Calculated properties

When the barium thallium niobium oxide Ba2TlNbO6 [No. 12] is calculated with HSE06, the calculated widest gap near the Fermi level is 3.528 eV and the calculated gap between filled and empty levels is 3.528 eV.
When a ruthenium substitutional on tantalum (6-fold site) in LiSrHTa2O7 [No. 40] (12.5% Ru) is calculated with HSE06, the calculated widest gap near the Fermi level is 2.233 eV, the calculated gap between filled and empty levels is 2.233 eV and the net spin moment of the cell is 3 μB.
We ran HSE06 on the barium strontium antimonide Ba2SrSb2 [No. 164] and found that its calculated widest gap near the Fermi level is 0.786 eV and its calculated gap between filled and empty levels is 0.786 eV.
We ran HSE06 on ordered Ga0.375Al0.625P0.625As0.375 [No. 8] and found that its calculated widest gap near the Fermi level is 2.086 eV and its calculated gap between filled and empty levels is 2.086 eV.
We ran GGA-PBEsol on Ta substituting for Ti in K2Ag2TiS4 [C222] (1 in 4) and found that its calculated widest gap near the Fermi level is 1.599 eV and its calculated gap between filled and empty levels is 0.000 eV.
We ran revM06 on a neutral Cs interstitial in CsHgAlF6 [P312] (27-atom cell) and found that its calculated widest gap near the Fermi level is 3.639 eV, its calculated gap between filled and empty levels is 3.071 eV, its net spin moment of the cell is 1 μB and its largest spin moment on one atom is 0.505 μB.
When IrAsTe [Pmn21] is calculated with HSE06, the calculated widest gap near the Fermi level is 0.621 eV and the calculated gap between filled and empty levels is 0.621 eV.
We ran AM05 on ordered In0.25Al0.75N [No. 38] and found that its calculated widest gap near the Fermi level is 1.969 eV and its calculated gap between filled and empty levels is 1.969 eV.
In the lab, undoped MgSiO3 (enstatite, Pbca) shows a band gap of 8.8 eV (300 K, normal-incidence specular reflectance). When a cadmium substitutional on silicon in ilmenite-type magnesium metasilicate (1 in 8) is calculated with HSE06, the calculated widest gap near the Fermi level is 5.289 eV, the calculated gap between filled and empty levels is 1.679 eV, the net spin moment of the cell is 2 μB and the largest spin moment on one atom is 0.277 μB.
When an antimony substitutional on tellurium in ordered W0.25Mo0.75Se1.5Te0.5 [No. 25] (1 in 4) is calculated with HSE06+D3(BJ) (remark: doubtful: a hybrid seldom loses a moment, so this one has probably kept a false state from its start), the calculated widest gap near the Fermi level is 0.907 eV, the calculated gap between filled and empty levels is 0.000 eV, the net spin moment of the cell is 0.000 μB and the largest spin moment on one atom is 0.000 μB.
When a neutral Se vacancy (site 2 of 2) in Cd2SSe [I212121] (32-atom cell) is calculated with DD-RSH-CAM, the calculated widest gap near the Fermi level is 2.236 eV and the calculated gap between filled and empty levels is 2.236 eV.
We ran HSE06+SOC on a chlorine substitutional on bromine in AcHBrI [No. 160] (1 in 7) and found that its calculated widest gap near the Fermi level is 4.464 eV and its calculated gap between filled and empty levels is 4.464 eV.
Experiment gives BaZr0.5Ti0.5O3 (alloy, Pm-3m) a band gap of 3.3 eV (diffuse reflectance). We ran r²SCAN+D3(BJ) on ordered BaZr0.5Ti0.5O3 [No. 99] and found that its calculated widest gap near the Fermi level is 2.874 eV and its calculated gap between filled and empty levels is 2.874 eV.
In the lab, Ge0.2Si0.8 (alloy, amorphous) shows an optical gap of 1.62 eV (film, hydrogenated (a-Si1-xGex:H), glow discharge). We ran HSE06 on a carbon substitutional on germanium in ordered Ge0.2Si0.8 [No. 119] (1 in 10) and found that its calculated widest gap near the Fermi level is 1.022 eV and its calculated gap between filled and empty levels is 1.022 eV.
We ran HSE06 on a neutral Ga vacancy (site 2 of 3) in In2Ga3AlSb6 [Pm] (24-atom cell) and found that its calculated widest gap near the Fermi level is 0.508 eV and its calculated gap between filled and empty levels is 0.000 eV.
When a sulfur substitutional on arsenic (site 4 of 6) in InAl4BAs6 [No. 156] (1 in 24) is calculated with HSE06, the calculated widest gap near the Fermi level is 0.277 eV and the calculated gap between filled and empty levels is 0.000 eV.
In the lab, WO3 (P21/c) shows a band gap of 2.8 eV (n-type). We ran HSE06 on tungstic oxide (WO3) [No. 129] and found that its calculated widest gap near the Fermi level is 1.688 eV and its calculated gap between filled and empty levels is 1.688 eV.
We ran DD-r²SCANH on neutral antisite selenium on the tellurium sublattice (next to 4 Zn) in BeZn3SeTe3 [No. 8] (32-atom cell) and found that its calculated widest gap near the Fermi level is 2.212 eV and its calculated gap between filled and empty levels is 2.212 eV.
We ran HSE06 on the barium tin sulfide Ba3SnS4 [No. 25] and found that its calculated widest gap near the Fermi level is 1.396 eV and its calculated gap between filled and empty levels is 1.396 eV.
As measured, GeS0.25Se0.75 (alloy, Pnma) has a band gap of 1.27 eV (nanostructure, diffuse reflectance). When an iodine substitutional on selenium (site 1 of 3) in ordered GeS0.25Se0.75 [No. 4] (1 in 12) is calculated with GAM, the calculated widest gap near the Fermi level is 0.975 eV and the calculated gap between filled and empty levels is 0.000 eV.
When CoN2O2I [No. 62] is calculated with HSE06+D3(BJ), the calculated widest gap near the Fermi level is 2.484 eV and the calculated gap between filled and empty levels is 2.484 eV.
We ran GW (G0W0 from HSE06) on a chlorine substitutional on sulfur in KN2O2SF5 [No. 11] (1 in 4) and found that its calculated widest gap near the Fermi level is 4.842 eV and its calculated gap between filled and empty levels is 4.842 eV.
When a neutral vacant potassium site in potassium octahydridotriborate (KB3H8) [No. 63] (72-atom cell) is calculated with AM05, the calculated widest gap near the Fermi level is 5.540 eV and the calculated gap between filled and empty levels is 0.000 eV.
Measurements on undoped Ca2SnO4 (Pbam) find a band gap of 5.05 eV. When H substituting for O (5-fold site) in Ca2SnO4 [Pbam] (1 in 32) is calculated with MS2, the calculated widest gap near the Fermi level is 3.226 eV and the calculated gap between filled and empty levels is 0.000 eV.